Simulation summary

1. WC-type VN (11-20), 8.1 Å thin film: WC (remark: doubtful: it includes the strain energy of another functional's geometry) surface energy 3.8 J/m²
2. B<sub>2</sub>CS (R3m), H<sub>i</sub><sup>×</sup> defect, supercell size: 28 atoms, reference: pure elements: SevenNet-0 (machine-learned potential) E<sub>form</sub> -0.1 eV
3. Cd<sub>2</sub>MnS<sub>3</sub> (010) (Imm2), 6.0 Å thin film: PBE maximum atom-resolved spin moment 4.619 Bohr magnetons
4. CdCoTe<sub>2</sub> (R3m): PBEsol (remark: not the ground state) magnetic moment per atom 0.5 Bohr magnetons per atom
5. ZrTiGe<sub>2</sub>O<sub>8</sub> (Immm), Va<sub>Zr</sub><sup>×</sup> defect, cell size N<sub>atoms</sub> = 48: LDA (remark: doubtful: the moment doesn't fit the electron count, so bands are partly filled on this k-mesh) total spin moment m<sub>s</sub> of the cell 2.888 Bohr magnetons, maximum atom-resolved spin moment 0.574 Bohr magnetons
6. Cd<sub>2</sub>HgS<sub>3</sub> (P3m1), Hg<sub>Cd</sub><sup>×</sup> defect (site 2 of 2), biaxial ε<sub>∥</sub> = -1% in (0001) ({111} in cubic indices), 24 atoms/cell: HSE06 calculated largest E<sub>g</sub> near the Fermi energy 1.214 eV, calculated energy of the lowest unoccupied state relative to the highest occupied state 1.214 eV
7. BP, (110)-oriented slab, thickness of about 11 Å, with substitution of the outermost P by As: PBE0@PBE calculated direct band gap 2.916 eV
8. PdNiSi<sub>2</sub> (010) (Pmn2<sub>1</sub>), 16.1 Å thin film: SevenNet-0 (machine-learned potential) surface energy 1.1 J/m²
9. SrPbTi<sub>2</sub>O<sub>6</sub> (I-42m): PBEsol atomic volume 12 Å^3/atom
10. In<sub>2</sub>S<sub>3</sub> (11-20) (R-3), 9.7 Å thin film: LDA ⟨d<sub>NN</sub>⟩ 2.455 Å, film thickness measured between the outermost atomic centers 9.559 Å, minimum interatomic distance 2.359 Å
11. BN (P-6m2): LDA atomic volume 8 Å^3/atom [expt.: BN (F-43m): volume 5.91 Å³/atom (diffraction)]
12. theta-Al<sub>2</sub>O<sub>3</sub> (C2/m), Si<sub>Al</sub> defect (4-fold site), doped with 8.33% silicon: PBEsol cell length a 11.83 Å, lattice constant b 2.915 Å, lattice constant c 5.708 Å, mean dopant–neighbour distance over the 4 closest atoms 1.713 Å, relative change in volume per atom 1.028 %
13. ZrTiN (Pmn21), (100) surface, 4.7 Å film: PBE work function Φ 3.3 eV
14. CuBiO3 (R-3c): MACE-MPA-0 (machine-learned potential) ΔH<sub>f</sub> -0.9 eV/atom
15. TiNbB<sub>2</sub> (Pmn2<sub>1</sub>): PET-MAD-S 1.6 (machine-learned potential) ΔH<sub>f</sub> -0.9 eV/atom
16. BaSrTiVO<sub>6</sub> (Pmmm): PET-OMat-S (machine-learned potential) atomic volume 13 Å^3/atom